Simulation summary

With the RPA on formation and cohesion (on r2SCAN's orbitals), we obtain for CuIrO2 [R-3m, #166] a compound formation energy from RPA total energies of -0.57 eV atom⁻¹ and a RPA cohesive energy of 4.42 eV atom⁻¹.
Calculations on Sb(TeO3)Cl [R32, #155] with the RPA on formation and cohesion (on r2SCAN's orbitals) yield a compound formation energy from RPA total energies of -1.12 eV atom⁻¹ and a RPA cohesive energy of 3.37 eV atom⁻¹.
Calculations on Sr2ScO3Cl [P4/nmm, #129] with the RPA on formation and cohesion (on r2SCAN's orbitals) yield a compound formation energy from RPA total energies of -3.34 eV atom⁻¹ and a RPA cohesive energy of 5.56 eV atom⁻¹.
With the RPA on formation and cohesion (on r2SCAN's orbitals), we obtain for GdWC2 [Pnma] a compound formation energy from RPA total energies of -0.33 eV atom⁻¹.
Calculations on ordered Sr0.5Ca0.5CO3 [R-3, #148] with the RPA on formation and cohesion (on r2SCAN's orbitals) yield a compound formation energy from RPA total energies of -2.43 eV atom⁻¹ and a RPA cohesive energy of 5.63 eV atom⁻¹.
With the RPA on formation and cohesion (on r2SCAN's orbitals), we obtain for LiCaAs [Pnma, #62] (remark: from grey As) a compound formation energy from RPA total energies of -1.18 eV atom⁻¹.
With the RPA on formation and cohesion (on r2SCAN's orbitals), we obtain for LaPdGe [Pnma] a compound formation energy from RPA total energies of -0.91 eV atom⁻¹.
With the RPA on formation and cohesion (on r2SCAN's orbitals), we obtain for SrPtF6 [R-3m, #166] a compound formation energy from RPA total energies of -2.46 eV atom⁻¹ and a RPA cohesive energy of 3.90 eV atom⁻¹.
Calculations on Rh7IrAl8 [P4/mmm, #123] with the RPA on formation and cohesion (on r2SCAN's orbitals) yield a compound formation energy from RPA total energies of -1.09 eV atom⁻¹ and a RPA cohesive energy of 5.63 eV atom⁻¹.
Calculations on Ca4ScAsS4 [I4/mmm, #139] with the RPA on formation and cohesion (on r2SCAN's orbitals) (remark: from grey As) yield a compound formation energy from RPA total energies of -2.21 eV atom⁻¹.
Calculations on SiBAsO6 [P1, #1] with the RPA on formation and cohesion (on r2SCAN's orbitals) yield a compound formation energy from RPA total energies of -2.25 eV atom⁻¹ and a RPA cohesive energy of 5.31 eV atom⁻¹.
With the RPA on formation and cohesion (on r2SCAN's orbitals), we obtain for rock-salt ScN [Fm-3m] a compound formation energy from RPA total energies of -2.10 eV atom⁻¹ and a RPA cohesive energy of 6.45 eV atom⁻¹. Experimentally, it has a formation enthalpy of -75 kcal/mol, or -1.63 eV/atom (298 K) and a cohesive energy of 6.7 eV per atom (rock-salt).
Calculations on CuGa2PN4 [I-42m, #121] with the RPA on formation and cohesion (on r2SCAN's orbitals) yield a compound formation energy from RPA total energies of -0.45 eV atom⁻¹ and a RPA cohesive energy of 4.34 eV atom⁻¹.
With the RPA on formation and cohesion (on r2SCAN's orbitals), we obtain for YZrNi2Si2 [P-6m2, #187] (remark: from hcp Zr) a compound formation energy from RPA total energies of -0.83 eV atom⁻¹.
Calculations on spinel magnesium thioaluminate with the RPA on formation and cohesion (on r2SCAN's orbitals) yield a compound formation energy from RPA total energies of -1.49 eV atom⁻¹ and a RPA cohesive energy of 4.16 eV atom⁻¹.
Calculations on YCu4In [F-43m] with the RPA on formation and cohesion (on r2SCAN's orbitals) (remark: from fcc In) yield a compound formation energy from RPA total energies of -0.33 eV atom⁻¹.
Calculations on rocksalt titanium nitride [Fm-3m, #225] with the RPA on formation and cohesion (on r2SCAN's orbitals) (remark: from hcp Ti) yield a compound formation energy from RPA total energies of -1.76 eV atom⁻¹. As measured, it has a formation enthalpy of -80 kcal/mol (298 K).
Calculations on iron diselenide [Pa-3, #205] with the RPA on formation and cohesion (on r2SCAN's orbitals) yield a compound formation energy from RPA total energies of -0.41 eV atom⁻¹ and a RPA cohesive energy of 3.40 eV atom⁻¹. When FeSe2 (Pnnm) is measured, the formation enthalpy is -109 kJ/mol (give or take 0.052, at 298 K).
Calculations on SbO(PO4) [C2/c, #15] with the RPA on formation and cohesion (on r2SCAN's orbitals) yield a compound formation energy from RPA total energies of -1.91 eV atom⁻¹ and a RPA cohesive energy of 4.54 eV atom⁻¹.
With the RPA on formation and cohesion (on r2SCAN's orbitals), we obtain for Mg2TiS4 [Cmmm, #65] (remark: from hcp Ti) a compound formation energy from RPA total energies of -1.58 eV atom⁻¹.
Calculations on iodine trifluoride [Pnma, #62] with the RPA on formation and cohesion (on r2SCAN's orbitals) yield a compound formation energy from RPA total energies of -1.27 eV atom⁻¹ and a RPA cohesive energy of 2.11 eV atom⁻¹.
With the RPA on formation and cohesion (on r2SCAN's orbitals), we obtain for ZrRuSe [F-43m] (remark: from hcp Zr) a compound formation energy from RPA total energies of -0.70 eV atom⁻¹.
Calculations on SrMnO4 [I41/a] with the RPA on formation and cohesion (on r2SCAN's orbitals) (remark: from α-Mn) yield a compound formation energy from RPA total energies of -2.05 eV atom⁻¹.
With the RPA on formation and cohesion (on r2SCAN's orbitals), we obtain for RhIrAl2 [P4/mmm, #123] a compound formation energy from RPA total energies of -1.05 eV atom⁻¹ and a RPA cohesive energy of 5.89 eV atom⁻¹.
Calculations on B24As3P [R3m, #160] with the RPA on formation and cohesion (on r2SCAN's orbitals) yield a compound formation energy from RPA total energies of -0.24 eV atom⁻¹ and a RPA cohesive energy of 5.46 eV atom⁻¹.
With the RPA on formation and cohesion (on r2SCAN's orbitals), we obtain for YPdGe [Pnma, #62] a compound formation energy from RPA total energies of -1.05 eV atom⁻¹ and a RPA cohesive energy of 4.96 eV atom⁻¹.
Calculations on InF3 [R-3c] with the RPA on formation and cohesion (on r2SCAN's orbitals) (remark: from fcc In) yield a compound formation energy from RPA total energies of -2.69 eV atom⁻¹. In the lab, it shows a formation enthalpy of -1189 kJ/mol.
Calculations on Ca3SeF4 [R-3m, #166] with the RPA on formation and cohesion (on r2SCAN's orbitals) yield a compound formation energy from RPA total energies of -3.67 eV atom⁻¹ and a RPA cohesive energy of 4.91 eV atom⁻¹.
Calculations on Be3WN4 [Pmn21, #31] with the RPA on formation and cohesion (on r2SCAN's orbitals) yield a compound formation energy from RPA total energies of -0.87 eV atom⁻¹ and a RPA cohesive energy of 5.51 eV atom⁻¹.
Calculations on LiLa3HfTiO9 [P-1, #2] with the RPA on formation and cohesion (on r2SCAN's orbitals) (remark: from hcp Ti) yield a compound formation energy from RPA total energies of -3.51 eV atom⁻¹.
Calculations on C15 YNi2 with the RPA on formation and cohesion (on r2SCAN's orbitals) yield a compound formation energy from RPA total energies of -0.38 eV atom⁻¹ and a RPA cohesive energy of 4.64 eV atom⁻¹.
Calculations on LiFeP2O7 [P21] with the RPA on formation and cohesion (on r2SCAN's orbitals) (remark: from ferromagnetic bcc Fe and O2 molecules) yield a compound formation energy from RPA total energies of -2.28 eV atom⁻¹.